Calculated properties

hcp Zr, -1.2% (0001) biaxial strain by ADP (force field) (remark: without LO-TO splitting) -> highest phonon wavenumber at q = 0 (without LO–TO splitting) 180 cm⁻¹
rhombohedral LaAlO3 (space group R-3c) by DFT (LDA) (remark: without LO-TO splitting) -> highest phonon wavenumber at q = 0 (without LO–TO splitting) 778 cm⁻¹
KBBF (KBe₂BO₃F₂) by DFT (PBE) (remark: without LO-TO splitting) -> highest phonon wavenumber at q = 0 (without LO–TO splitting) 1273 cm⁻¹
HfOS (space group P2₁3, no. 198) by PET-MAD-S 1.6 (machine-learned potential) (remark: without LO-TO splitting) -> highest phonon wavenumber at q = 0 (without LO–TO splitting) 601 cm⁻¹
TaNb3N4 (space group Pmm2), +4.5% biaxial strain in the (001) plane by PET-OMat-S (machine-learned potential) (remark: without LO-TO splitting) -> highest phonon wavenumber at q = 0 (without LO–TO splitting) 578 cm⁻¹
ordered Sn₀.₅Si₀.₅C (space group P4̄m2, no. 115), in the TiSiC₂ lattice by SevenNet-0 (machine-learned potential) (remark: without LO-TO splitting) -> highest phonon wavenumber at q = 0 (without LO–TO splitting) 831 cm⁻¹
TiMoCoAl (space group Pmmm, no. 47), -3% (010) biaxial strain by PET-OMat-S (machine-learned potential) (remark: without LO-TO splitting) -> highest phonon wavenumber at q = 0 (without LO–TO splitting) 434 cm⁻¹
LiScHfZrO₆ (space group I4̄, no. 82) by SevenNet-l3i5 (machine-learned potential) (remark: without LO-TO splitting) -> highest phonon wavenumber at q = 0 (without LO–TO splitting) 821 cm⁻¹
alpha-quartz GeO₂ (space group P3₁21, no. 152) by DFT (LDA) (remark: without LO-TO splitting) -> highest phonon wavenumber at q = 0 (without LO–TO splitting) 914 cm⁻¹; vs experiment: highest zone-centre phonon = 960 cm⁻¹ (Raman)
spinel CdCr2S4 (space group Fd-3m), +2.25% biaxial strain in the (001) plane, other dimensions held by PET-OMat-S (machine-learned potential) (remark: without LO-TO splitting) -> highest phonon wavenumber at q = 0 (without LO–TO splitting) 349 cm⁻¹; vs experiment: unstrained CdCr2S4 (cubic spinel, Fd-3m): highest zone-centre phonon = 396 cm⁻¹ (single crystal, Raman scattering)
MoMg (space group Pm3̄m, no. 221) by MACE-MPA-0 (machine-learned potential) (remark: without LO-TO splitting) -> highest phonon wavenumber at q = 0 (without LO–TO splitting) 286 cm⁻¹
TaMoN₂Br₂ (space group P6̄m2, no. 187) by PBE+D3(BJ) (remark: without LO-TO splitting) -> highest phonon wavenumber at q = 0 (without LO–TO splitting) 607 cm⁻¹
α-PbO2 (space group Pbcn), +2% biaxial strain in the (100) plane by DFT (LDA) (remark: doubtful: it relaxed to a cell whose proportions differ from the given one's by over 8%; without LO-TO splitting) -> highest phonon wavenumber at q = 0 (without LO–TO splitting) 590 cm⁻¹; vs experiment: unstrained PbO2 (P42/mnm): highest zone-centre phonon = 653 cm⁻¹ (Raman)
SbI3, sheet by PET-OMat-S (machine-learned potential) (remark: without LO-TO splitting) -> highest phonon wavenumber at q = 0 (without LO–TO splitting) 168 cm⁻¹
AgCuSn (space group I4/mmm, no. 139) by PET-OMat-S (machine-learned potential) (remark: without LO-TO splitting) -> highest phonon wavenumber at q = 0 (without LO–TO splitting) 177 cm⁻¹
CaAl2PbO6 (space group P4/mmm) by MACE-MPA-0 (machine-learned potential) (remark: without LO-TO splitting) -> highest phonon wavenumber at q = 0 (without LO–TO splitting) 604 cm⁻¹
ordered Ba₀.₅Ca₀.₅O (space group R3̄m, no. 166) by DFT (PBEsol) (remark: without LO-TO splitting) -> highest phonon wavenumber at q = 0 (without LO–TO splitting) 538 cm⁻¹
CaMg₂Sb₂ (space group P3̄m1, no. 164), +2.4% uniaxial deformation along [11̄00] by DFT (PBE) (remark: without LO-TO splitting) -> highest phonon wavenumber at q = 0 (without LO–TO splitting) 238 cm⁻¹
NbMo (space group Pm3̄m, no. 221) by DFT (PBE) (remark: without LO-TO splitting) -> highest phonon wavenumber at q = 0 (without LO–TO splitting) 249 cm⁻¹
CuO (space group P4₂/mmc, no. 131), +0.75% (001) biaxial strain by DFT (PBE) (remark: without LO-TO splitting) -> highest phonon wavenumber at q = 0 (without LO–TO splitting) 524 cm⁻¹; vs experiment: unstrained CuO (monoclinic tenorite, C2/c): highest zone-centre phonon = 633.5 cm⁻¹ (powder, in situ Raman)
damiaoite (PtIn₂) by MACE-MPA-0 (machine-learned potential) (remark: without LO-TO splitting) -> highest phonon wavenumber at q = 0 (without LO–TO splitting) 130 cm⁻¹
PbSnSSe (space group R3m) by DFT (PBE) (remark: without LO-TO splitting) -> highest phonon wavenumber at q = 0 (without LO–TO splitting) 181 cm⁻¹
w-BN (space group P63mc), +2% biaxial strain in the (0001) plane by DFT (LDA) (remark: without LO-TO splitting) -> highest phonon wavenumber at q = 0 (without LO–TO splitting) 1110 cm⁻¹; vs experiment: unstrained BN (hexagonal, P63/mmc): highest zone-centre phonon = 1370 cm⁻¹ (Lorentz oscillator parameters from literature infrared data)
ordered W₀.₇₅Mo₀.₂₅Si₂ (space group C2/m, no. 12) by PET-OMat-S (machine-learned potential) (remark: without LO-TO splitting) -> highest phonon wavenumber at q = 0 (without LO–TO splitting) 430 cm⁻¹